sodium lithium iron fluoride (Na2LiFeF6) in #164 / AM05 / largest local spin magnetic moment μ_spin: 4.119 Bohr magnetons
W-Co-Ir compound WCoIr in #74 / GGA-PBEsol / total magnetic moment per atom: 0.33 Bohr magnetons per atom
niobium titanium oxide (NbTi3O8) in #21 / CHGNet 0.3.0 (machine-learned potential) / mean atomic volume: 12.2 A^3/atom
Ru-Pt-Ni compound RuPt2Ni in #123, uniaxial [110] strain of -2.4% / GGA-PBEsol / lowest ω_opt(Γ) (< 0 if imaginary): 111.4 cm⁻¹
zirconium tantalum niobium silicide (Zr2TaNbSi4) in #10, (100) in-plane biaxial strain of +1% / optB88-vdW / theoretical band-gap energy: 0.00 eV
Co2Pd in P-3m1, -3% biaxial strain in the (0001) plane, other dimensions held / MEAM (force field) / lowest ω_opt(Γ) (< 0 if imaginary): 159.3 cm⁻¹
As2InPZn3 in #187 / r²SCAN / unit-cell parameter a: 3.959 Å / c: 10.71 Å / density: 5.617 g/cc / nearest-neighbor distance averaged over all atoms: 2.483 Å
CCdO3 in #62 / GGA-PBEsol / mean atomic volume: 10.8 A^3/atom; vs lab value: CCdO3 (R-3c): volume 11.39 Å³/atom (diffraction)
lanthanum scandium oxide (LaScO3) in #156, pressurized to 1.5 GPa / HSE / theoretical minimum direct band gap: 5.346 eV; vs lab value: LaScO3 (Pnma) at ambient pressure: band gap 6.0 eV (onset of optical conductivity)
magnesium tin oxide (Mg2Sn3O8) in #186 / SevenNet-l3i5 (machine-learned potential) / mean atomic volume: 12.6 A^3/atom
nickel boride (NiB) in #194 / LAK / density of states N(E) averaged over approximately EF ± 0.2 eV: 0.486 states/eV per atom / mean carrier speed at the Fermi energy: 4.256 10⁵ m/s
BN4Sc2Y in #139 / PET-OMAD-S (machine-learned potential) / elastic constant C44: 42.45 GPa / isotropic Poisson ratio (VRH): 0.293 / polycrystalline longitudinal sound velocity: 7.597 km/s / isotropic aggregate VS: 4.108 km/s / ΘD (elastic): 608.9 K
FeSTe in #14, uniaxial [010] strain of -1% / GGA-PBE / energy difference ΔE with respect to the unstrained lattice: 1.095 meV atom⁻¹ / uniaxial stress (tension positive): -2.072 GPa
Ag-Hg-In compound AgHgIn6 in #187, (0001) in-plane biaxial strain of -0.5% / GGA-PBEsol / theoretical band-gap energy: 0.00 eV
33R-CSi in #160, uniaxial [11-20] strain of -1.5% / MEAM (force field) / mean atomic volume: 10.3 A^3/atom; vs lab value: unstrained CSi (P3m1): volume 10.34 Å³/atom (diffraction)
Ge4N4OS in #8, -3% (001) biaxial strain, out-of-plane dimension fixed / DFT-LDA / electron band mass: 0.30 m_e
Ru-Pt compound Ru4Pt in #164 / LAK (remark: doubtful: it includes the strain energy of another functional's geometry) / formation energy per atom: 0.00 eV atom⁻¹
magnesium cobalt oxide (MgCoO2) in #31 / GGA-PBEsol (remark: not the ground state) / bulk modulus B: 123 GPa
thallium indium phosphide (TlIn2P3) in #156 / PBE+D3(BJ) (remark: without LO-TO splitting) / top zone-centre optical mode: 324 cm⁻¹
Na2Mg2CS in P4mm, -1.5% biaxial strain in the (001) plane / SevenNet-l3i5 (machine-learned potential) / mean atomic volume: 17.6 A^3/atom
hafnium nickel silicide (Hf3NiSi4) in #6 / GGA-PBE / density of states N(E) averaged over approximately EF ± 0.2 eV: 0.454 states/eV per atom
CHfN4Zr4 in #160 / MACE-MPA-0 (machine-learned potential) / elastic constant C44: 165.8 GPa / isotropic Poisson ratio (VRH): 0.260 / polycrystalline longitudinal sound velocity: 7.441 km/s / isotropic aggregate VS: 4.237 km/s / ΘD (elastic): 607.7 K
GeSSb2Te3, two-dimensional structure / DFT-LDA / theoretical band-gap energy: 0.34 eV
gallium aluminum phosphide (GaAlP2) in #156 / PET-MAD-S 1.6 (machine-learned potential) / elastic constant C44: 40.28 GPa